Calculated properties

With G0W0 with spin-orbit coupling, we obtain for Y3GaS6 in Cmc21, no. 36 a calculated E_gap of 3.54 eV. In experiments on it, the band gap is 2.88 eV (powder, optical absorption edge).
Calculations on Th5Ge4S in I4/m with r2SCAN yield a calculated E_gap of 0.00 eV.
Calculations on Cu4MnSe4 in I-42m, no. 121 with r2SCAN yield a calculated E_gap of 0.00 eV.
With an optimally tuned hybrid with spin-orbit coupling, we obtain for Cu2ZnSnS4 in I-42m a calculated E_gap of 1.26 eV.
Calculations on Ta3O2 in Aem2, no. 39 with HSE06 yield a calculated E_gap of 0.00 eV.
With r2SCAN, we obtain for Fe7Al12 in P-1, no. 2 a calculated E_gap of 0.00 eV.
With HSE06, we obtain for Ti8O13 in P-1, no. 2 a calculated E_gap of 1.81 eV.
With HSE06, we obtain for CaGa2N2 in R-3m, no. 166 a calculated E_gap of 2.35 eV.
With HSE06, we obtain for ordered Sc0.5Al0.5N in Pna21, no. 33 a calculated E_gap of 4.30 eV.
With r2SCAN, we obtain for Ba4OF6 in P42/nmc a calculated E_gap of 3.99 eV.
With r2SCAN, we obtain for Pr2W2C3 in C2/m (remark: 4f levels left out) a calculated E_gap of 0.00 eV.
With r²SCAN+rVV10, we obtain for Hg3ZnS4 in I-42m a calculated E_gap of 0.36 eV.
Calculations on Na2TeO4 in P21/c with r²SCAN+rVV10 yield a calculated E_gap of 2.76 eV.
Calculations on Sn4SiSe6 in Cc, no. 9 with HSE06 yield a calculated E_gap of 1.59 eV.
With r²SCAN+rVV10, we obtain for Cs2InH5 in P4/mmm, no. 123 a calculated E_gap of 1.88 eV.
Calculations on α-calcium difluoride with r²SCAN0 yield a calculated E_gap of 10.67 eV. Experimentally, CaF2 (Fm-3m) has a band gap of 12.5 eV.
With DD-r²SCANH with spin-orbit coupling, we obtain for Sc2Zr2O7 in C2/m, no. 12 a calculated E_gap of 7.07 eV.
Calculations on Bi12RuO20 in I23, no. 197 with HSE06 yield a calculated E_gap of 2.06 eV.
With HSE06, we obtain for TlPrTe2 in R-3m, no. 166 (remark: 4f levels left out) a calculated E_gap of 1.11 eV.
Calculations on BaSbO2Cl in Cmcm, no. 63 with r²SCANh yield a calculated E_gap of 3.97 eV.
Calculations on LiSr3RuO6 in R-3c, no. 167 with r2SCAN yield a calculated E_gap of 1.62 eV.
Calculations on TlLuS2 in R-3m with DD-r²SCANH with spin-orbit coupling yield a calculated E_gap of 1.92 eV.
With HSE06, we obtain for Pb3CdSe4 in R-3m, no. 166 a calculated E_gap of 0.90 eV.
Calculations on SrCa2O3 in P-3m1, no. 164 with DD-RSH-CAM with spin-orbit coupling yield a calculated E_gap of 6.64 eV.